| compound | symmetry | system | measured | functional | remark | result |
|---|---|---|---|---|---|---|
| intermetallic SrMg5 | P4/mmm, No. 123 | V_Mg^{0} (site 2 of 3), 54-atom supercell, Mg-rich conditions | - | LDA | doubtful: it includes the strain energy of another functional's geometry | E_form 0.71 eV |
| La2Ir3NiP4 (lanthanum iridium nickel phosphide) | P-4m2, No. 115 | - | - | PBEsol+DMFT | - | largest screened d-shell local moment in the paramagnetic phase 0.120 μ_B; maximum short-time (τ = 0) d-shell moment 0.996 μ_B |
| Ti3AlC (titanium aluminum carbide) | C2/m, No. 12 | - | - | HSE06 | - | DOS within ~0.4 eV of E_F 0.456 states/eV per atom |
| Ga2In5As3Sb4 | Cm, No. 8 | Sb_In^{0} (site 5 of 5), 42-atom simulation cell, with respect to the elemental phases | - | mBEEF | doubtful: it includes the strain energy of another functional's geometry | E_form 1.47 eV |
| intermetallic MgHfPd2 | Fm-3m, No. 225 | Ti_Hf, on 1 of 8 sublattice sites | - | PBEsol | - | DOS within ~0.4 eV of E_F 0.626 states/eV per atom |
| Ca2Cu3Ge (calcium copper germanide) | P63/mmc, No. 194 | V_Cu^{0}, 36-atom simulation cell, with respect to the elemental phases | - | LDA | doubtful: it includes the strain energy of another functional's geometry | E_form 1.02 eV |
| Ti5AlSb2 (titanium aluminum antimonide) | I4/mcm, No. 140 | (101) facet, film 6.9 angstroms in thickness | - | HSE06 | - | work function φ 3.77 eV |
| Ba3Ru4Ga4 | I-43m | - | - | PBEsol | - | Poisson's ratio (Hill) 0.330 |
| Pt2Si3 (platinum silicide) | P63/mmc, No. 194 | Fe_Si (6-fold site), x_Fe = 4.17% | - | r2SCAN | - | unit-cell parameter a 3.906 Å; unit-cell parameter c 12.04 Å; average distance from the dopant site to its 6 nearest neighbors 2.676 Å; ΔV_atom/V_atom 0.062 % |
| Rb2OsO4 (rubidium osmium oxide) | I-42m, No. 121 | - | - | PBEsol | - | ΔH_f -1.36 eV/atom |
| Zr3MoRh2 | P-3m1 | Au substituting for Rh (site 1 of 3), 1 in 12 | - | HSE06 | - | DOS within ~0.4 eV of E_F 0.437 states/eV per atom |
| NbMoRuC (niobium molybdenum ruthenium carbide) | P-6m2, No. 187 | (11-20) facet, film 6.0 angstroms in thickness | - | HSE06 | - | calculated band gap 0.00 eV |
| Hf4ZnAlN2 (hafnium zinc aluminum nitride) | P-6m2, No. 187 | (11-20) facet, film 8.0 angstroms in thickness | - | HSE06 | - | calculated band gap 0.00 eV |
| Pb2K2AsSb | P3m1, No. 156 | Sb_i^{0}, 24-atom simulation cell, with respect to the elemental phases | - | HSE06 | doubtful: it includes the strain energy of another functional's geometry | E_form 1.94 eV |
| SrBa2B2O6 | R-3m, No. 166 | Si_B, on 1 of 8 sublattice sites | - | r2SCAN | - | total magnetization of the cell 1 μ_B; largest on-site spin moment 0.075 μ_B |
| intermetallic Sr2NiCu | R3m, No. 160 | - | - | r2SCAN | - | unit-cell parameter a 4.190 Å; unit-cell parameter c 23.62 Å |
| cubic perovskite barium metastannate | - | Sc_Sn, on 1 of 8 sublattice sites | undoped BaSnO3 (cubic perovskite, Pm-3m): band gap 3.17 eV (single crystal, 5 K, optical absorption) | MN15-L | - | calculated largest gap near E_F 3.118 eV; calculated highest occupied to lowest unoccupied eigenvalue gap 0.000 eV |
| Ti2Mo3Si4 | P21/c | Al substituting for Si (next to 4 Mo, 1 Si and 4 Ti), 1 in 16 | - | PBEsol | - | substitutional energy 0.85 eV |
| WMo5N6 | R32 | Sb substituting for Mo (site 1 of 3), 1 in 20 | - | r2SCAN+SOC | doubtful: it includes the strain energy of another functional's geometry | substitutional energy 3.93 eV |
| Ag2SnBiTe4 | P2/m | Si substituting for Bi, 1 in 4 | - | HSE06 | doubtful | DOS within ~0.4 eV of E_F 0.228 states/eV per atom |
| intermetallic YRuRhSn | F-43m, No. 216 | - | - | PBEsol | - | V/N 17.4 A^3/atom |
| PbTiO3 | P21/m | Sb substituting for Pb, 1 in 6 | - | HSE06 | - | calculated largest gap near E_F 2.605 eV; calculated highest occupied to lowest unoccupied eigenvalue gap 1.313 eV; total magnetization of the cell 1 μ_B; largest on-site spin moment 0.688 μ_B |
| NbFeB4 | P6/mmm | neutral Nb vacancy, 24-atom cell, from the pure elements | - | r2SCAN+rVV10 | - | E_form 3.51 eV |
| intermetallic MgCoGa2 | - | (010)-oriented film, approximately 7 Å thick, indexed in the ordered unit cell, with Al on the outermost Ga sites | - | r2SCAN | - | work function φ 4.44 eV |